Calculated properties

Q: What does r²SCAN+D4 give for orthorhombic perovskite NdGaO3 (remark: without LO-TO splitting)?
A: The highest phonon wavenumber at q = 0 (without LO–TO splitting) is 704 cm⁻¹.

Task: estimate the rVV10 result for orthorhombic TbMnO3 in Pnma, orthorhombic (remark: without LO-TO splitting).
Answer: highest phonon wavenumber at q = 0 (without LO–TO splitting) 613 cm⁻¹
Experiment gives it a highest zone-centre phonon of 612.2 cm⁻¹ (powder, polarized micro-Raman at room temperature).

Task: estimate the B3LYP result for 1T-ZrS2 (remark: it relaxed far from the starting structure; without LO-TO splitting).
Answer: highest phonon wavenumber at q = 0 (without LO–TO splitting) 333 cm⁻¹
Experiment gives it a highest zone-centre phonon of 335 cm⁻¹ (Raman at room temperature).

Q: What does LAK give for wurtzite CdSe (remark: without LO-TO splitting)?
A: The highest phonon wavenumber at q = 0 (without LO–TO splitting) is 180 cm⁻¹.

Q: What does RPBE give for wolframite-type MgWO4 in P2/c, monoclinic (remark: without LO-TO splitting)?
A: The highest phonon wavenumber at q = 0 (without LO–TO splitting) is 870 cm⁻¹.
Experiment gives MgWO4 (P2/c) a highest zone-centre phonon of 916.8 cm⁻¹ (wolframite, single crystal, Raman scattering).

Task: estimate the DFT-PBEsol result for hexagonal Be in P63/mmc, hexagonal (remark: without LO-TO splitting).
Answer: highest phonon wavenumber at q = 0 (without LO–TO splitting) 698 cm⁻¹

Q: What does optB86b-vdW give for gamma-CuBr (remark: without LO-TO splitting)?
A: The highest phonon wavenumber at q = 0 (without LO–TO splitting) is 132 cm⁻¹.
Experiment gives CuBr (F-43m) a highest zone-centre phonon of 135 cm⁻¹ (77 K, inelastic neutron scattering).

Q: What does SCAN give for rock-salt MnO in Fm-3m (remark: without LO-TO splitting)?
A: The highest phonon wavenumber at q = 0 (without LO–TO splitting) is 245 cm⁻¹.
Measurements on it find a highest zone-centre phonon of 293.6 cm⁻¹ (rhombohedrally distorted rock salt, type-II antiferromagnetic, single crystal, 4.3 K, inelastic neutron scattering).